PET-OMAD-S (machine-learned potential) gives HgLi2GeS2Se2 (C2, monoclinic) a volume of 22.4 Å³/atom.

DFT (LDA) gives HgZnSn2Sb4 (I-4) a volume of 32.2 Å³/atom.

DFT-HSE06 predicts that ZrNb2N (P4/nmm) has a volume of 15.2 Å³/atom.

Measurements on unstrained KNbO3 (P4mm) find a volume of 12.98 Å³/atom (diffraction). TM gives rhombohedral potassium niobate (R3m, rhombohedral) (-1.5% uniaxial strain along [1-100]) a volume of 13.0 Å³/atom.

GFN1-xTB (tight binding) gives MoTi5C3N3 (P3m1, trigonal) a volume of 9.7 Å³/atom.

WC gives YHfAu4 (P4/mmm) a volume of 19.0 Å³/atom.

In the lab, ScRh3 (Pm-3m) shows a volume of 14.93 Å³/atom (diffraction). PET-OMAD-S (machine-learned potential) gives ScRh3 (Pm-3m) a volume of 14.5 Å³/atom.

r2SCAN+SOC predicts that Hf3MoW2N6 (R32) has a volume of 12.6 Å³/atom.

PET-OMAD-S (machine-learned potential) predicts that WTaSi2As2 (P4mm, tetragonal) has a volume of 15.5 Å³/atom.

SOGGA gives ordered In0.75Al0.25As0.25Sb0.75 (Pm, monoclinic) a volume of 31.2 Å³/atom.

DFT-PBEsol predicts that ordered Hg0.5Cd0.5C2N2S2 (I-4, tetragonal) (+3% uniaxial strain along [100]) has a volume of 21.6 Å³/atom.

In the lab, CoB (Pnma) shows a volume of 7.86 Å³/atom (diffraction). optB88-vdW gives cobalt monoboride (P-6m2, hexagonal) a volume of 8.5 Å³/atom.